Computed values

Crystal	Symmetry	System	lab value	Method	Calculated band gap [eV]
ZrS2	I41/amd	-	ZrS2 (P-3m1): band gap = 1.82 eV	HSE06@PBE	1.18
HfMoS2Te2	P3m1, trigonal	(0001) in-plane biaxial strain of +0.8%	-	DFT (LDA)	0.00
NaBiS2	I41/amd, tetragonal	(001) in-plane biaxial strain of +2%	NaBiS2 (alloy, Fm-3m): band gap = 1.4 eV (nanostructure, optical absorption)	LAK	1.35
MgZnO2	P3m1, trigonal	-	Mg0.5Zn0.5O (alloy): band gap = 4.5 eV (film, metastable solid solution)	DFT (r2SCAN)	2.21
CdHgBiF	P-6m2	-	-	DFT (LDA)	0.00
MgHgB4C4	P2/m	on the lattice of MgCdB4C4	-	DFT (PBE)	0.00
rutile TiO2	-	-	band gap = 3.02 eV (rutile)	HSEsol	3.22
Au3Cu3Sn2	P-6m2	+1% biaxial strain in the (0001) plane	-	DFT (r2SCAN)	0.00
MoSSe	P-6m2	+1% biaxial strain in the (0001) plane	MoSSe (P3m1): optical gap = 1.78 eV (film, 1 layer, 0 K, photoluminescence of the neutral exciton)	GLLB-SC	0.70
MgZn3Te4	Amm2, orthorhombic	(001) in-plane biaxial strain of +0.75%	unstrained MgZn3Te4 (alloy, F-43m): band gap = 2.4 eV (UV-vis-NIR transmittance)	hybrid DFT (HSE06)	2.10
KNbO3	Amm2, orthorhombic	-	-	GW (G₀W₀@LDA)	3.37
SnSiC2	P63mc, hexagonal	uniaxial [0001] strain of -1.5%, laterally clamped	-	B3LYP	2.61
TaNb7C8	Fmm2, orthorhombic	fixed TaNb7N8 cell	-	revTPSS	0.00
YGa3B3	R3m, rhombohedral	-	-	DFT (PBEsol)	0.00
Nb2O5	Pmm2, orthorhombic	(001) in-plane biaxial strain of +3%	unstrained Nb2O5 (U3O8 type): band gap = 3.3 eV	HSE06@PBE	3.09
HfZrS4	P-3m1, trigonal	-3% uniaxial strain parallel to [1-100]	-	PBE+D3(BJ)	0.57
Ga7AlN8	Cm, monoclinic	-	-	GLLB-SC	3.29
TiWCN	Pmm2, orthorhombic	-	-	DFT (PBEsol)	0.00
In5GaTe2Se4	-	2D slab, +3% in-plane biaxial strain	-	HSE06+D3(BJ)	1.74
In3NP2	P3m1, trigonal	-	-	PBE+D3	0.00
CsScSeTe	Pmm2, orthorhombic	-	-	DFT (PBE)	1.40
tetragonal SrHfO3	I4/mcm	+1.5% biaxial strain in the (001) plane	unstrained SrHfO3 (cubic perovskite, Pm-3m): band gap = 6.1 eV	HSE06@PBE	5.76
In2Ga2Se3Te	P3m1	-	-	HSE06@PBE	0.82
La2YAl3O9	P-3m1	+1.6% uniaxial strain along [11-20], other dimensions held	-	DFT (r2SCAN)	3.64
rhombohedral NdOF	-	-	-	DFT (LDA)	0.00
Pb2AsTaO6	Amm2, orthorhombic	+1% uniaxial strain parallel to [001]	-	HSE06@PBE	1.57
PbGeSi2O8	C2/m, monoclinic	-	-	GW (G₀W₀@PBE)	2.70
Al3B5As8	Cm, monoclinic	(010) in-plane biaxial strain of +1%	-	DFT (LDA)	0.00
Ag2CO3	C2/m, monoclinic	fixed Na2CO3 cell	unstrained Ag2CO3 (monoclinic, P21/m): band gap = 2.5 eV	hybrid DFT (HSE06)	2.32
Ga-II	I-43d, cubic	(111) in-plane biaxial strain of -0.5%	unstrained Ga (phase not stated): band gap = 0 eV (a metal, no gap)	DFT (PBE)	0.00
TiNbO4	Cmmm, orthorhombic	shear strain of +2.25% between the [010] and [001] directions	-	DFT (PBE)	0.00
SiSn	P63mc	at 8 GPa	-	DFT (r2SCAN)	0.60